First-principles data

Crystal, Space group, Case, Theory, Remark, Result, measured
(100) YRuSb₂ surface, #129, 13.0 Å film, SOGGA, -, N(E) within ~0.2 eV of E_F 0.520 states/eV per atom, -
(100) SmNi₂Sb₂ surface, #129, 4.4 Å film, DFT-PBEsol, not the ground state, magnetization M 1.13 Bohr magnetons per atom, -
Ta₅Cu, #2, -, DFT (LDA), -, N(E) within ~0.4 eV of E_F 0.861 states/eV per atom, -
Hf₆In₂N, #164, -, OFR2, -, N(E) within ~0.2 eV of E_F 0.905 states/eV per atom, -
(112̄0) HfTe surface, #187, 5.5 Å film, r2SCAN+SOC, doubtful: it includes the strain energy of another functional's geometry, E_surf 0.91 J m-2, -
ZrNbTe₄, #12, "neutral antisite zirconium on the niobium sublattice (ZrNb), 36-atom cell", HSE06+D3(BJ), -, N(E) within ~0.4 eV of E_F 0.408 states/eV per atom, -
(001) RuRh₂ surface, #139, 17.0 Å film, DFT-r2SCAN, -, E_vac − E_F 4.80 eV, -
BaAlGe, P-6m2, -, DFT-PBEsol, -, lattice constant a 4.347 angstrom; c 5.079 angstrom, "a = 4.351, c = 5.14 Å (experimental lattice constant quoted from Evans et al.)"
Sr₃Ag₂Ga₇, #12, "neutral gallium vacancy (VGa) (site 1 of 3), 36-atom cell", r2SCAN+SOC, -, N(E) within ~0.4 eV of E_F 0.391 states/eV per atom, -
PtAl₄Ge, #123, -, DFT (LDA), doubtful: it includes the strain energy of another functional's geometry, E_f -0.47 eV per atom, -
UPt₂Si₂, #69, "lutetium incorporated on the uranium sublattice (LuU), 1 in 6", MACE-MPA-0 (machine-learned potential), doubtful, ΔE_sub -1.26 eV, -
Hf₃NbC₂Si₂, #156, -, DFT-r2SCAN, -, lattice constant a 3.249 angstrom; c 13.14 angstrom, -